Simulation summary

Crystal, Space group, Case, Functional, Remark, Result, lab value
AgAuS (silver gold sulfide), "Cmcm, No. 63", -, DFT (LDA), -, elastic Debye temperature 150.5 K, -
rhombohedral BTO, "R3m, No. 160", +2% isotropic strain within the (0001) plane, DFT-HSE06, -, calculated smallest direct gap 4.663 eV, "unstrained BaTiO3 (tetragonal, P4mm): smallest direct gap 3.13 eV (single crystal, 298 K, from k^2 extrapolation, optical absorption edge)"
intermetallic CoPt2Ni, "Pmmm, No. 47", +3% isotropic strain within the (100) plane, EAM (force field), -, "energy relative to the unstrained cell 20.36 meV/atom; mean in-plane stress, positive in tension 8.566 GPa", -
ordered HfS0.5Se1.5, "P3m1, No. 156", -1% isotropic strain within the (0001) plane, B3LYP, -, calculated smallest direct gap 2.324 eV, "unstrained HfS0.5Se1.5 (alloy, P-3m1): band gap 1.35 eV (300 K, optical absorption edge)"
intermetallic Pd2Co7Sn3, "P3m1, No. 156", -, DFT-PBEsol, -, density of states within about 0.4 eV of the Fermi level 1.204 states/eV per atom; spin polarisation near the Fermi level -62.41 %; largest spin moment on one atom 1.661 μB, -
intermetallic AgCuAl, "P3m1, No. 156", -, PET-OMat-S (machine-learned potential), -, shear modulus (Hill average) 32.08 GPa; Young's modulus (Hill average) 87.53 GPa; elastic constant C11 146.1 GPa; elastic constant C12 91.30 GPa; elastic constant C13 76.22 GPa; elastic constant C33 189.2 GPa, -
Mn2PtNi, Pmmm, +1.5% biaxial strain in the (001) plane, RPBE, doubtful, "density of states within about 0.2 eV of the Fermi level 1.497 states/eV per atom; mean Fermi velocity 1.938 10⁵ m/s; energy relative to the unstrained cell 7.770 meV/atom; mean in-plane stress, positive in tension 6.503 GPa", -
V2GeSn, R3m, -, DFT-PBEsol, -, density of states within about 0.2 eV of the Fermi level 0.916 states/eV per atom; mean Fermi velocity 2.966 10⁵ m/s, -